First-principles data

green phase BaHo2CuO5
functional: r2SCANh
remark: in its own antiferromagnetic order; 4f moments left out
magnetic moment: 0.00 μB/atom

V2GeC (space group P63/mmc)
functional: r2SCAN+D3
magnetic moment: 0.00 μB/atom

HoMnO3 (space group P63cm)
functional: r2SCANh
remark: 4f moments left out
magnetic moment: 0.27 μB/atom

Fe2(SeO3)3 (space group P63/m)
functional: HSE06
remark: in its own antiferromagnetic order
magnetic moment: 0.00 μB/atom

Th7Rh3 (space group P63mc)
functional: BLYP
magnetic moment: 0.00 μB/atom

tetragonal Mn2B (space group I4/mcm)
functional: vdW-DF3-opt2
remark: in its own antiferromagnetic order
magnetic moment: 0.00 μB/atom

CrF3 (space group R-3c)
functional: optB88-vdW
remark: in its own antiferromagnetic order
magnetic moment: 0.00 μB/atom

rock salt EuSe (space group Fm-3m)
functional: vdW-DF3-opt2
magnetic moment: 3.48 μB/atom
lab value: saturation moment per atom = 3.38 μB

L21 Co2FeSi
functional: r2SCANh
magnetic moment: 1.50 μB/atom
lab value: saturation moment per atom = 1.492 μB (L2_1 Heusler, 5 K, SQUID magnetometry)

Mn2SiO4 olivine
functional: LDA
remark: in its own antiferromagnetic order
magnetic moment: 0.00 μB/atom

Zr3Al (space group Pm-3m)
functional: optB88-vdW
magnetic moment: 0.00 μB/atom

rock-salt EuTe (space group Fm-3m)
functional: BEEF-vdW
magnetic moment: 3.50 μB/atom

CaCu5-type LaNi5 (space group P6/mmm)
functional: r²SCAN
magnetic moment: 0.30 μB/atom

Heusler Co2TiAl (space group Fm-3m)
functional: PBE0
remark: in its own antiferromagnetic order
magnetic moment: 0.00 μB/atom
lab value: saturation moment per atom = 0.1875 μB (5 K, SQUID magnetometry)

C1b MnNiSb
functional: PBE+U
magnetic moment: 1.47 μB/atom
lab value: saturation moment per atom = 1.33 μB (C1_b half-Heusler)

NaCeP2Se6 (space group P21/c)
functional: rVV10
remark: in its own antiferromagnetic order
magnetic moment: 0.00 μB/atom

lawrencite (FeCl2)
functional: HSEsol
remark: in its own antiferromagnetic order
magnetic moment: 0.00 μB/atom
lab value: saturation moment per atom = 1.467 μB (single crystal, in a saturating field, 4.2 K, saturation magnetisation above the metamagnetic transition)

C14 TaFe2
functional: B3LYP
magnetic moment: 1.59 μB/atom

Ca2CuO3 (space group Immm)
functional: HSEsol
remark: in its own antiferromagnetic order
magnetic moment: 0.00 μB/atom

PdCrO2 (space group R-3m)
functional: r²SCAN
remark: in its own antiferromagnetic order
magnetic moment: 0.00 μB/atom

MoI2 (space group Cmce)
functional: PBE+D3
magnetic moment: 0.00 μB/atom

Mn2ZnAs2 (space group P-3m1)
functional: r²SCAN
remark: in its own antiferromagnetic order
magnetic moment: 0.00 μB/atom

Fe3Al2Si4 (space group Cmcm)
functional: r2SCAN0
magnetic moment: 0.07 μB/atom

monoclinic NaNiO2
functional: PBE+D3
remark: in its own antiferromagnetic order
magnetic moment: 0.00 μB/atom